First-principles data

- AlB2-type titanium diboride [P6/mmm]: GGA-PBEsol length of lattice vector a 3.017 Å, cell parameter along the c axis 3.186 Å, mass density 4.593 g/cm3, average distance from each atom to its closest neighbor 1.948 Å, average distance from Ti to its 12 nearest neighbors 2.361 Å [measured: a = 3.03, c = 3.229 Å (hexagonal), density = 4.45 g/cm³ (ceramic, commercial tile, bulk density)]
- Hf₂Ge (hafnium germanide) [I4/mcm], ε_biax = -0.75% in the (001) plane: GGA-PBEsol length of lattice vector a 6.496 Å, cell parameter along the c axis 5.284 Å, mass density 12.80 g/cm3, average distance from each atom to its closest neighbor 2.739 Å, shortest Hf nearest-neighbour distance 2.788 Å, maximum first-shell Hf–neighbour separation r_max 3.471 Å [measured: unstrained Hf2Ge (CuAl2 type, I4/mcm): a = 6.574, c = 5.361 Å]
- body-centered cubic elemental barium: GGA-PBEsol length of lattice vector a 4.878 Å, mass density 3.929 g/cm3, average distance from each atom to its closest neighbor 4.225 Å, shortest Ba nearest-neighbour distance 4.225 Å, maximum first-shell Ba–neighbour separation r_max 4.225 Å [measured: a = 5.025 Å (293 K), density = 3.62 g/cm³ (bcc, 293 K)]
- FeB-type titanium monosilicide: GGA-PBEsol length of lattice vector a 6.455 Å, lattice parameter b 3.621 Å, cell parameter along the c axis 4.964 Å, mass density 4.348 g/cm3, average distance from each atom to its closest neighbor 2.468 Å [measured: a = 6.55, b = 3.64, c = 4.99 Å (published cell of synthetic TiSi, on the paper's own axes), density = 4.24 g/cm³ (yeite, FeB type, single crystal, calculated from EBSD cell and empirical formula)]
- Hf2TiC3 [P-3m1]: GGA-PBEsol length of lattice vector a 3.194 Å, cell parameter along the c axis 7.785 Å, mass density 10.64 g/cm3, average distance from each atom to its closest neighbor 2.243 Å
- carbon [R3̄m], ε_biax = -1.5% in the (0001) plane: rev-vdW-DF2 length of lattice vector a 2.428 Å, cell parameter along the c axis 20.16 Å, mass density 2.325 g/cm3, average distance from each atom to its closest neighbor 1.402 Å, shortest C nearest-neighbour distance 1.402 Å, maximum first-shell C–neighbour separation r_max 1.402 Å [measured: unstrained C (fcc): density = 3.515 g/cm³]
- AlB2-type vanadium diboride [P6/mmm], -0.75% [112̄0] uniaxial strain: GGA-PBEsol length of lattice vector a 2.978 Å, cell parameter along the c axis 2.993 Å, mass density 5.266 g/cm3, average distance from each atom to its closest neighbor 1.900 Å, shortest V nearest-neighbour distance 2.273 Å, maximum first-shell V–neighbour separation r_max 2.283 Å [measured: unstrained VB2 (P6/mmm): a = 2.998 Å, density = 5.05 g/cm³]
- ordered Ga₀.₅Al₀.₅N [P3m1]: GGA-PBEsol length of lattice vector a 3.148 Å, cell parameter along the c axis 5.100 Å, mass density 4.731 g/cm3, average distance from each atom to its closest neighbor 1.910 Å, shortest Ga nearest-neighbour distance 1.935 Å, maximum first-shell Ga–neighbour separation r_max 1.962 Å
- Cu3VSe4 [P-43m]: GGA-PBEsol length of lattice vector a 5.516 Å, mass density 5.515 g/cm3, average distance from each atom to its closest neighbor 2.360 Å [measured: a = 5.564 Å (X-ray diffraction)]
- zirconium(IV) oxide [P4₂/nmc]: GGA-PBEsol length of lattice vector a 3.585 Å, cell parameter along the c axis 5.178 Å, mass density 6.149 g/cm3, average distance from each atom to its closest neighbor 2.074 Å, shortest O nearest-neighbour distance 2.074 Å, maximum first-shell O–neighbour separation r_max 2.074 Å [measured: a = 5.11 Å (tetragonal, face-centred fluorite-type cell), density = 6.1 g/cm³ (tetragonal, theoretical density)]
- NiSi₃P₄ [I4̄2m], ε_biax = -1% in the (001) plane: GGA-PBEsol length of lattice vector a 5.111 Å, cell parameter along the c axis 10.45 Å, mass density 3.245 g/cm3, average distance from each atom to its closest neighbor 2.184 Å, shortest P nearest-neighbour distance 2.136 Å, maximum first-shell P–neighbour separation r_max 2.271 Å [measured: unstrained NiSi3P4 (tetragonal famatinite type, I-42m): a = 5.155, c = 10.345 Å (300 K, powder XRD)]
- rock-salt YSe [Fm-3m]: GGA-PBEsol length of lattice vector a 5.687 Å, mass density 6.061 g/cm3, average distance from each atom to its closest neighbor 2.844 Å, average distance from Se to its 6 nearest neighbors 2.844 Å [measured: a = 5.711 Å (NaCl type, 298 K)]
- indium monophosphide, under 8 GPa pressure: GGA-PBEsol length of lattice vector a 5.689 Å, mass density 5.259 g/cm3, average distance from each atom to its closest neighbor 2.464 Å, shortest P nearest-neighbour distance 2.464 Å, maximum first-shell P–neighbour separation r_max 2.464 Å, ΔV/V -9.120 % [measured: InP (F-43m) at ambient pressure: a = 5.87 Å (300 K), density = 4.78 g/cm³ (single crystal, 298 K)]
- CaC2-type strontium acetylide: r²SCAN length of lattice vector a 4.104 Å, cell parameter along the c axis 6.812 Å, mass density 3.231 g/cm3, average distance from each atom to its closest neighbor 1.763 Å, shortest Sr nearest-neighbour distance 2.779 Å, maximum first-shell Sr–neighbour separation r_max 2.969 Å [measured: a = 4.1, c = 6.68 Å (C11, CaC2 type), density = 3.2 g/cm³ (tetragonal)]
- L11 PtCu [R3̄m], ε_biax = +1% in the (0001) plane: GGA-PBEsol length of lattice vector a 2.732 Å, cell parameter along the c axis 12.59 Å, mass density 15.84 g/cm3, average distance from each atom to its closest neighbor 2.625 Å, shortest Cu nearest-neighbour distance 2.625 Å, maximum first-shell Cu–neighbour separation r_max 2.732 Å [measured: unstrained PtCu (L1_1 (rhombohedral, ordered), R-3m): a = 2.7, c = 12.9 Å; unstrained PtCu (rhombohedral mineral, R-3m): density = 15.63 g/cm³ (calculated from X-ray cell)]
- gallium(III) antimonide: GGA-PBEsol length of lattice vector a 6.115 Å, mass density 5.563 g/cm3, average distance from each atom to its closest neighbor 2.648 Å [measured: a = 6.13 Å (zincblende), density = 5.6137 g/cm³ (single crystal, 298 K)]
- platinum, under 5 GPa pressure: GGA-PBEsol length of lattice vector a 3.895 Å, mass density 21.93 g/cm3, average distance from each atom to its closest neighbor 2.754 Å, shortest Pt nearest-neighbour distance 2.754 Å, maximum first-shell Pt–neighbour separation r_max 2.754 Å, ΔV/V -1.641 % [measured: Pt (fcc, Fm-3m) at ambient pressure: a = 3.916 Å (293 K); Pt (native platinum, Fm-3m) at ambient pressure: density = 21.45 g/cm³]
- mercury(II) telluride [F4̄3m]: GGA-PBEsol length of lattice vector a 6.516 Å, mass density 7.879 g/cm3, average distance from each atom to its closest neighbor 2.822 Å, average distance from Hg to its 4 nearest neighbors 2.822 Å [measured: a = 6.453 Å, density = 8.081 g/cm³ (single crystal, 290 K)]
- D022 titanium trialuminide, +1% [110] uniaxial strain: GGA-PBEsol length of lattice vector a 3.836 Å, cell parameter along the c axis 8.529 Å, mass density 3.409 g/cm3, average distance from each atom to its closest neighbor 2.699 Å, shortest Al nearest-neighbour distance 2.699 Å, maximum first-shell Al–neighbour separation r_max 2.868 Å [measured: unstrained TiAl3 (D0_22, I4/mmm): a = 3.846, c = 8.594 Å; unstrained TiAl3 (I4/mmm): density = 3.4 g/cm³]
- anti-NiAs-type niobium(III) nitride: GGA-PBEsol length of lattice vector a 2.958 Å, cell parameter along the c axis 5.503 Å, mass density 8.517 g/cm3, average distance from each atom to its closest neighbor 2.193 Å [measured: a = 2.968, c = 5.549 Å (δ', anti-NiAs type, 298 K); NbN (phase not stated): density = 8.4 g/cm³ (298 K)]
- BaSrAl8 [Cmmm]: GGA-PBEsol (remark: doubtful: the k-mesh, or the interpolation on it, may be too coarse) length of lattice vector a 6.295 Å, cell parameter along the c axis 6.327 Å
- α-magnesium dihydride: GGA-PBEsol length of lattice vector a 4.472 Å, cell parameter along the c axis 3.006 Å, mass density 1.454 g/cm3, average distance from each atom to its closest neighbor 1.925 Å, shortest Mg nearest-neighbour distance 1.925 Å, maximum first-shell Mg–neighbour separation r_max 1.946 Å [measured: a = 4.52, c = 3.025 Å (β, rutile type), density = 1.45 g/cm³]
- CaMg₂Sb₂ (calcium magnesium antimonide) [P3̄m1], ε_biax = -0.5% in the (0001) plane: GGA-PBEsol length of lattice vector a 4.620 Å, cell parameter along the c axis 7.489 Å, mass density 3.986 g/cm3, average distance from each atom to its closest neighbor 2.911 Å, shortest Sb nearest-neighbour distance 2.833 Å, maximum first-shell Sb–neighbour separation r_max 3.223 Å [measured: unstrained CaMg2Sb2 (Al2CaSi2 type, P-3m1): density = 3.95 g/cm³ (direct density measurement); unstrained CaMg2Sb2 (CaAl2Si2 type, trigonal, P-3m1): a = 4.66, c = 7.58 Å (literature diffraction)]
- Ge3Si [P-4m2], +1.5% uniaxial strain along [001]: r²SCAN length of lattice vector a 3.951 Å, cell parameter along the c axis 5.688 Å, mass density 4.600 g/cm3, average distance from each atom to its closest neighbor 2.425 Å, shortest Si nearest-neighbour distance 2.415 Å, maximum first-shell Si–neighbour separation r_max 2.415 Å